Simulation summary

compound & symmetry & system & functional & remark & result & measured \\
\hline
aluminium tantalate & Pbcn & (001) surface plane & DFT-r2SCAN & - & specific surface energy 1.34 J/m2 & - \\
Li$_2$PrAlO$_4$ & I$\bar{4}$2m & - & the free ion's multiplets & - & effective magnetic moment of the free f ion at 300 K 3.6 μB & - \\
Bi$_{12}$O$_{16}$(AsO$_4$) & I23 & - & r2SCAN+rVV10 & - & K$_0$ 62 GPa & - \\
MgPtGe & P$\bar{6}$2m & - & DFT-PBEsol & - & formation energy per atom -0.64 eV/atom & - \\
CsBa2PCl2 & P63/mmc & - & r2SCAN+rVV10 & - & magnetic moment 0.00 μB per atom & - \\
TaSeS & Pnma & - & r2SCAN+rVV10 & - & calculated energy gap 0.12 eV & TaSeS (1T, P-3m1): band gap = 0 eV (a metal, no gap) \\
BaPtSi$_3$ & I4mm & (110) surface plane & DFT-r2SCAN & - & specific surface energy 0.81 J/m2 & - \\
MgAl$_2$TiO$_6$ & R3 & - & r2SCAN+U & - & volume 9.3 A^3/atom & - \\
PtGeTe & Pca2$_1$ & - & r2SCAN+rVV10 & - & volume 20.6 A^3/atom & - \\
WCr & Pm$\bar{3}$m & - & DFT-r2SCAN & - & crystallographic density D$_x$ 14.35 g cm⁻³; signed distance to the hull of all other phases (positive above) 144 meV atom⁻¹; cohesion energy 5.58 eV/atom; DOS at the Fermi level 0.47 per eV per atom & - \\
YbCo$_2$Si$_2$ & I4/mmm & - & DFT-r2SCAN & - & K$_0$ 141 GPa & - \\
Mg$_3$Co$_2$ & P4$_1$32 & (100) surface plane & DFT-r2SCAN & - & WF 3.65 eV & - \\
ThNiCu2 & R-3m & (0001) surface, no spin & DFT-r2SCAN & - & specific surface energy 1.37 J/m2 & - \\
strontium tetraphosphate & P$\bar{1}$ & - & DFT-r2SCAN & - & volume 13.5 A^3/atom & volume = 13.49 Å³/atom (diffraction) \\
Zn$_2$Rh$_3$O$_8$ & R$\bar{3}$m & - & DFT-HSE06 & - & calculated minimum direct energy gap 1.53 eV & - \\
Lu$_2$Mg$_3$O$_6$ & R3m & - & DFT-r2SCAN & - & formation energy per atom -3.20 eV/atom & - \\
BaAu2O4 & Cmmm & - & DFT-r2SCAN & - & shear elastic modulus 26 GPa; Young's modulus 70 GPa & - \\
Cd$_{11}$Zn$_4$AlPTe$_{15}$ & Cm & - & HSEsol & - & calculated minimum direct energy gap 1.70 eV; signed distance to the hull of all other phases (positive above) 35 meV atom⁻¹ & - \\
Be$_2$GeO$_4$ & I$\bar{4}$2d & - & DFT-HSE06 & - & formation energy per atom -2.31 eV/atom & - \\
Cs8PdI6 & I4/mmm & (211) surface & r2SCAN+rVV10 & - & specific surface energy 0.23 J/m2 & - \\
Mn$_{15}$IrO$_{48}$Cl$_{16}$ & Pm & - & HSE06+D3 & - & volume 17.8 A^3/atom & - \\
Mg$_2$GaB & P$\bar{3}$m1 & - & DFT-r2SCAN & - & crystallographic density D$_x$ 3.40 g cm⁻³; signed distance to the hull of all other phases (positive above) 75 meV atom⁻¹; cohesion energy 3.21 eV/atom; DOS at the Fermi level 0.31 per eV per atom & - \\
MgSc$_4$Al$_6$O$_{16}$ & C2 & neutral O vacancy (V$_\text{O}$) & DFT-r2SCAN & - & change in total cell magnetization due to one vacancy 0.00 μB & - \\
LiZn$_6$Mo$_{16}$TcO$_{56}$ & P1 & (11$\bar{1}$) surface plane & DFT-r2SCAN & may be polar & specific surface energy 0.28 J/m2 & - \\
infinite-layer SrFeO$_2$ & P4/mmm & - & r2SCAN+U & - & K$_0$ 116 GPa & - \\
Mn$_5$As$_4$ & Cmc2$_1$ & - & DFT-r2SCAN & - & maximum magnetic moment on an individual atom 4.00 μB; μ_0M_s 0.28 T; spin polarization ratio at the Fermi energy (absolute value) 6 %; energy of the lowest non-ferromagnetic order relative to the ferromagnetic state -107 meV per magnetic atom & - \\
La32CTe23 & I-4 & no spin & r2SCAN+rVV10 & - & formation energy per atom -1.48 eV/atom & - \\
CdZn$_2$Sn$_3$N$_6$ & Pna2$_1$ & - & the study of doping limits (r2SCAN+rVV10, against HSE06's band edges) & - & n-type Fermi-level pinning position below the conduction band edge -1.45 eV; E$_{pin}$(p-type) − E$_{VBM}$ 1.39 eV & - \\
BaPb$_2$TeSe$_2$ & P$\bar{3}$m1 & - & GLLB-SC & - & calculated ΔE$_g$ (smallest vertical gap minus band gap, GLLB-SC) 0.00 eV & - \\
ordered In$_{0.5}$Ga$_{0.5}$O & R$\bar{3}$m & - & DFT-r2SCAN & - & volume 12.6 A^3/atom & - \\
Mg$_2$HgF$_6$ & P4$_2$/mnm & (100) surface plane & DFT-r2SCAN & - & ΔE$_{ads}$(CO) with the XC functional of this run -0.36 eV & - \\
Ca$_5$Lu$_4$Ge$_{10}$ & Cmmm & - & DFT-r2SCAN & - & calculated energy gap 0.00 eV & - \\